formula; space group; method; remark; result; experiment
ordered Ti0.5Zr0.5O2; #65; PBE; -; calculated smallest direct gap 2.305 eV; Ti0.5Zr0.5O2 (alloy, Pbcn): band gap 3.65 eV (diffuse reflectance at room temperature)
RuRhCo2; Cm; PBE; -; "lattice constant a 9.475 Å; lattice constant b 2.649 Å; lattice constant c 4.483 Å; density 10.75 g/cm³; mean distance to the nearest neighbour 2.545 Å; β of the conventional cell 117.9 °"; -
ordered Cd0.8Hg0.2Se; #119; r2SCAN; -; volume 29.1 Å³ per atom; -
MgCu4O5; #119; PBE; doubtful: it includes the strain energy of another functional's geometry; formation energy -0.77 eV per atom; -